Simulation summary

HISS run on Al₂Ti₅ (space group C2/m) finished: shear modulus (Hill average) = 78.13 GPa, Young's modulus (Hill average) = 195.2 GPa, Poisson's ratio (Hill average) = 0.249, longitudinal speed of sound in a polycrystal = 7.432 km/s, transverse speed of sound in a polycrystal = 4.296 km/s, elastic Debye temperature = 558.4 K
PBEsol+D3 run on Ba₂LaO₆Sb (space group C2/m) finished: volume = 15.9 Å³ per atom
DFT-r2SCAN run on In2Al3P5 (space group I-4m2), at 2 GPa finished: volume = 22.0 Å³ per atom
DFT-PBEsol run on CaYSbS (space group R3m) finished: energy of formation = -1.60 eV per atom
DFT (LDA) run on Rb3YCl6 (space group R-3) finished: mean electron mass = 0.50 electron masses
HSE03 run on Ge₄SSeTe₂ (space group R3m) finished: mean electron mass = 0.24 electron masses
DFT-r2SCAN run on CdGaSbTe (space group R3m) finished: volume = 31.9 Å³ per atom
DFT-PBEsol run on Cd3Mg2SSe4 (space group R3m) finished: hole mass (harmonic mean over directions) = 0.325 m_e
HSE12 run on Ag₂CdSSe₃Si (space group Cm), -1% biaxial strain in the (001) plane finished: volume = 24.7 Å³ per atom
SevenNet-l3i5+D3(BJ) (machine-learned potential) run on Rb2SrOsO6 (space group Fm-3m) finished: lowest optical phonon at the zone centre (negative if imaginary) = 69.05 cm⁻¹
r²SCANh+SOC run on As₂Nb (space group C2/m), +0.5% biaxial strain in the (001) plane (remark: doubtful) finished: calculated smallest direct gap = 0.399 eV
DFT-HSE06 run on CuRuVZn (space group F4̄3m) finished: density of states within about 0.2 eV of the Fermi level = 0.299 states/eV per atom, spin polarisation near the Fermi level = 7.79 %, largest spin moment on one atom = 1.825 μB
DFT-PBEsol run on Bi₂O₂Te (space group I4/mmm), -1.6% biaxial strain in the (001) plane finished: volume = 19.5 Å³ per atom
SevenNet-l3i5 (machine-learned potential) run on PdAu5 (space group Cmmm) finished: energy of formation = -0.05 eV per atom
optB86b-vdW run on SnTaTi₂ (space group P4/mmm) finished: density of states within about 0.2 eV of the Fermi level = 0.725 states/eV per atom, mean Fermi velocity = 3.501 10⁵ m/s
r²SCAN+D3(BJ)-ATM run on C15 TaV2 (space group Fd-3m), -0.8% biaxial strain in the (111) plane finished: volume = 14.7 Å³ per atom [expt.: unstrained TaV2 (Fd-3m): volume = 15.29 Å³/atom (diffraction)]
SevenNet-0 (machine-learned potential) run on AgI₆NaSn₂ (space group R3) finished: lowest optical phonon at the zone centre (negative if imaginary) = 15.18 cm⁻¹
DFT-PBEsol run on Ge₃Si (space group R3m) finished: lowest optical phonon at the zone centre (negative if imaginary) = 53.30 cm⁻¹
DFT-r2SCAN run on CaZnGe (space group Cmcm) finished: lattice constant a = 4.255 Å, lattice constant b = 7.371 Å, lattice constant c = 8.270 Å, density = 4.560 g/cm³, mean distance to the nearest neighbour = 2.708 Å, mean distance from Ca to its 12 nearest neighbours = 3.211 Å
r²SCAN+SOC run on zircon-type HfO₄Si, -1% biaxial strain in the (100) plane finished: calculated band gap = 6.08 eV [expt.: unstrained HfO4Si (amorphous): band gap = 6.0 eV]
r²SCAN+D4 run on Mg₄S₅Zn (space group R3m) finished: volume = 21.8 Å³ per atom
r²SCAN+SOC run on Pd₃Pt₄Si (space group I4/mmm), +3.38% shear strain between [110] and [001] finished: density of states within about 0.2 eV of the Fermi level = 0.898 states/eV per atom
DFT-PBEsol run on Al2RuCu (space group Fm-3m), on the lattice of Ti2RuCu (remark: without LO-TO splitting) finished: top optical phonon = 283 cm⁻¹
AM05 run on PtRh₂Ru (space group I4/mmm) finished: energy of formation = -0.01 eV per atom